Formula; Symmetry; System; Theory; Remark; Result; measured
HfTi₅N₆; P1̄; +1.2% (100) biaxial strain; MACE-MPA-0 (machine-learned potential); -; "strain-induced change in total energy 4.885 meV atom⁻¹; mean biaxial stress (tension positive) 6.355 GPa"; -
Zn₃GaAlO₆; R3m; uniaxial [0001] strain of +3%; DFT (PBEsol); -; "orientationally averaged effective hole mass (harmonic average) 1.081 m_0; strain-induced change in total energy 7.016 meV atom⁻¹; axial stress under uniaxial loading (tensile positive) 7.127 GPa"; -
LuCo₄Ni; P6̄m2; -; MACE-MPA-0 (machine-learned potential); -; "Hill-averaged shear modulus GH 66.23 GPa; VRH Young's modulus 175.2 GPa; elastic constant C11 251.6 GPa; elastic constant C12 134.1 GPa; elastic constant C13 106.9 GPa; elastic constant C33 286.4 GPa"; -
Ba₂SrPb₃O₉; Cmmm; -; MACE-MPA-0 (machine-learned potential); -; formation energy -1.81 eV atom⁻¹; -
InS; -; sheet, on the lattice of InSe; DFT-LDA; -; lowest optical phonon frequency at Γ (imaginary shown as negative) 43.47 cm^-1; -
CaHgOS; P63mc; +0.8% biaxial strain in the (0001) plane; r2SCAN meta-GGA; -; lattice strain Δd/d0 of the (0001) planes -0.708 %; -
Nb₂O₅; Pmm2; -; DFT-LDA; -; V/N 12.1 Å^3/atom; Nb2O5 (C2/c): volume 11.91 Å³/atom (diffraction)
ordered HfSnS₃.₅Te₀.₅; Cm; under an applied pressure of 4 GPa; r2SCAN meta-GGA; -; V/N 22.8 Å^3/atom; -
InAuO; P4/mmm; -; DFT (PBEsol); -; calculated Eg 0.00 eV; -
wurtzite InN; P63mc; +2.4% uniaxial strain along [0001], other dimensions held; PBEsol+D3(BJ); -; calculated Eg 0.00 eV; unstrained InN (P63mc): band gap 0.69 eV
Ge₅C; I4̄m2; -; DFT (PBE); -; V/N 19.8 Å^3/atom; -
LaGdCu2O4; C2/m; -; SevenNet-0 (machine-learned potential); without LO-TO splitting; maximum zone-center phonon frequency (no LO-TO splitting) 683 cm^-1; -
SnZnO2; P4mm; -; SevenNet-l3i5+D3(BJ) (machine-learned potential); -; V/N 15.8 Å^3/atom; -
Ag₆AlSb; Pmm2; -; vdW-DF-C09; -; calculated Eg 0.00 eV; -
GeSi3; Pmc21; +2.25% shear strain between [001] and [100]; GFN1-xTB (tight binding); -; lowest optical phonon frequency at Γ (imaginary shown as negative) 64.51 cm^-1; -
ZnO; P42/mnm; -; PBE+D3(BJ); -; V/N 12.7 Å^3/atom; ZnO (P63mc): volume 11.90 Å³/atom (293 K, diffraction)
tetragonal ZrO₂; -; -3.6% (001) biaxial strain; r2SCAN meta-GGA; -; calculated smallest valence-to-conduction band gap at the same k-point 5.045 eV; ZrO2 (tetragonal, P42/nmc): smallest direct gap 5.87 eV (film, nanostructure, 5 nm layers in Al2O3 nanolaminate, Al2O3 absorption subtracted, optical transmission and reflection)
ordered Sn₀.₁₂₅Si₀.₈₇₅C; Pm; -0.75% (001) biaxial strain; PET-OMAD-S (machine-learned potential); -; V/N 10.8 Å^3/atom; -
Ge₅Si₉; R3m; under uniaxial strain of +1.5% in the [0001] direction, other dimensions fixed; GFN1-xTB (tight binding); -; "orientationally averaged effective hole mass (harmonic average) 0.225 m_0; strain-induced change in total energy 2.309 meV atom⁻¹; axial stress under uniaxial loading (tensile positive) 2.141 GPa"; -
WMo₂ReS₈; Pmm2; -; GFN1-xTB (tight binding); doubtful: it relaxed to a cell whose proportions differ from the given one's by over 8%; incompressibility 54 GPa; -
SnWTe₈; P422; -; DFT (PBE); -; V/N 35.3 Å^3/atom; -
ordered ZnIn₀.₅Al₁.₅O₄; Cm; -1.5% (010) biaxial strain; DFT (PBE); -; "maximum first-shell Al–neighbour separation r_max 2.049 Å; lattice strain Δd/d0 of the (010) planes 1.502 %"; -
ordered Sn₁.₅Ge₀.₅C; I4̄m2; -; revPBE; -; calculated Eg 0.00 eV; -
Ag₂CuSn; P3m1; -; PBE+rVV10L; doubtful: it includes the strain energy of another functional's geometry; formation energy 0.15 eV atom⁻¹; -
WMo3Ni4; P-6m2; -; DFT (PBE); -; V/N 13.5 Å^3/atom; -
Sr2HfTiO6; P4/mmm; at 10 GPa; PET-OMat-S (machine-learned potential); -; V/N 12.6 Å^3/atom; -
Ti₂CN; R3̄m; -; LAK; -; "density of states within about 0.2 eV of the Fermi energy 0.317 states/eV per atom; mean magnitude of the group velocity on the Fermi surface 6.254 10⁵ m/s"; -
CrMnB₄; Pmmm; in the NbMnB₄ lattice; DFT (PBEsol); -; "mean nearest-neighbour (NN) spacing 1.938 Å; average distance from the Cr site to its 12 nearest neighbors 2.358 Å"; -
BN; Fmm2; uniaxial [010] strain of -2%; r²SCAN+rVV10; -; calculated Eg 3.73 eV; unstrained BN (phase not stated): band gap 6.0 eV (indirect)
Li₄NH; I4₁/a; -; DFT (PBEsol); -; "lowest optical phonon frequency at Γ (imaginary shown as negative) 174.2 cm^-1; relative permittivity εr (electronic contribution, averaged over directions) 5.323; orientationally averaged refractive index in the long-wavelength limit 2.307; Δn (ne − no) -0.142"; -
Li₄Mn₂O₅; Fddd; -; PBE+U; -; total magnetic moment per atom 0.00 Bohr magnetons per atom; -
ordered GaP₀.₇₅As₀.₂₅; Cm; -; SCAN; -; calculated Eg 1.56 eV; GaP0.75As0.25 (alloy, F-43m): band gap 2.12 eV (300 K, indirect, single-crystal epitaxial film, optical measurement)